{"formula": "orthorhombic CuTb2CsSe4", "sg": "#63", "xc": "r2SCAN meta-GGA", "bulk modulus [GPa]": 49}
{"formula": "tetragonal Cu5S4", "sg": "#121", "case": "(101) facet", "xc": "r2SCAN meta-GGA", "surface energy γ [J/m^2]": 0.59}
{"formula": "monoclinic Al2Ga2Fe2Ba3O12", "sg": "#4", "xc": "PBEsol+DMFT at 600 K", "relative spectral weight of the magnetic ions at the poorer edge of that gap [%]": 45}
{"formula": "monoclinic InCdAgS3", "sg": "#8", "case": "(010) facet", "xc": "r²SCAN+rVV10", "surface energy γ [J/m^2]": 0.53}
{"formula": "triclinic V5Ti", "sg": "#2", "xc": "DFT (PBEsol)", "mass density [g/cm3]": 6.21, "decomposition energy (negative if stable) [meV per atom]": 35, "DOS at EF [per eV per atom]": 1.30}
{"formula": "Ba3BiO6", "sg": "P21/c", "xc": "r²SCAN+rVV10", "mass density [g/cm3]": 6.57, "decomposition energy (negative if stable) [meV per atom]": 76, "cohesive energy of the solid [eV atom⁻¹]": 4.83, "DOS at EF [per eV per atom]": 0.40}
{"formula": "hexagonal PbTe", "sg": "#194", "case": "(11-22) facet", "xc": "r²SCAN+rVV10", "surface energy γ [J/m^2]": 0.40}
{"formula": "rhombohedral Cr3AlMg2S8", "sg": "#166", "xc": "r2SCAN meta-GGA", "mass density [g/cm3]": 3.07, "decomposition energy (negative if stable) [meV per atom]": 1, "cohesive energy of the solid [eV atom⁻¹]": 4.22}
{"formula": "Al2MgO4 spinel", "sg": "#227", "xc": "r2SCAN meta-GGA", "V/N [Å³ per atom]": 9.4, "lab value": "volume 9.87 Å³/atom (diffraction)"}
{"formula": "orthorhombic CdHg2TeS2", "sg": "#36", "xc": "r²SCAN+rVV10", "magnetic moment [μB/atom]": 0.00}
{"formula": "body-centered cubic W", "xc": "r2SCAN meta-GGA", "mass density [g/cm3]": 19.19, "cohesive energy of the solid [eV atom⁻¹]": 7.97, "DOS at EF [per eV per atom]": 0.375, "lab value": "density 19.3 g/cm³ (bulk), cohesive energy 859 kJ/mol (sublimation energy)"}
{"formula": "tetragonal Ga2Te5", "sg": "#87", "xc": "r²SCAN+rVV10", "shear modulus [GPa]": 21, "modulus of elasticity in tension [GPa]": 49}
{"formula": "monoclinic SiPN3", "sg": "#4", "xc": "r²SCAN+rVV10", "shear modulus [GPa]": 116, "modulus of elasticity in tension [GPa]": 274}
{"formula": "Si3Te2Se", "sg": "P-3m1", "case": "(10-13) surface", "xc": "r²SCAN+rVV10", "surface energy γ [J/m^2]": 0.37}
{"formula": "hexagonal Cu5Ca", "sg": "#191", "xc": "r2SCAN meta-GGA", "V/N [Å³ per atom]": 14.7}
{"formula": "AgSn3Te4", "sg": "Pm-3m", "xc": "r²SCAN+rVV10", "mass density [g/cm3]": 6.85, "decomposition energy (negative if stable) [meV per atom]": 41, "cohesive energy of the solid [eV atom⁻¹]": 3.15, "DOS at EF [per eV per atom]": 0.41}
{"formula": "hexagonal AuSrP", "sg": "#194", "xc": "r²SCAN+rVV10", "bulk modulus [GPa]": 74}
{"formula": "cubic ZnSeO4", "sg": "#216", "xc": "r2SCAN meta-GGA", "shear modulus [GPa]": 7, "modulus of elasticity in tension [GPa]": 21}
{"formula": "orthorhombic AlOs2Sm2", "sg": "#71", "xc": "r2SCAN meta-GGA", "remark": "4f moments left out", "magnetic moment [μB/atom]": 0.00}
{"formula": "IrGe", "sg": "Pnma", "case": "(101) surface", "xc": "r2SCAN meta-GGA", "electron work function [eV]": 4.96}
{"formula": "Nb7S8", "sg": "P3m1", "xc": "r2SCAN meta-GGA", "remark": "the magnetic order is undecided", "magnetic moment [μB/atom]": 0.00}
{"formula": "monoclinic AlTeI", "sg": "#14", "xc": "r2SCAN meta-GGA", "calculated Eg [eV]": 2.90}
{"formula": "CoPO4", "sg": "Cc", "xc": "r²SCAN+U+rVV10", "remark": "not an altermagnet", "spin polarisation of the current along its most favourable direction [%]": 0.00, "largest altermagnetic splitting between spin-up and spin-down bands [eV]": 0.00, "average altermagnetic (AM) splitting of opposite-spin bands [eV]": 0.000}
{"formula": "monoclinic Mn5O8", "sg": "#12", "xc": "r²SCAN+U, by a search for non-collinear orders", "total magnetization from a noncollinear calculation [μB per formula unit]": 0.00}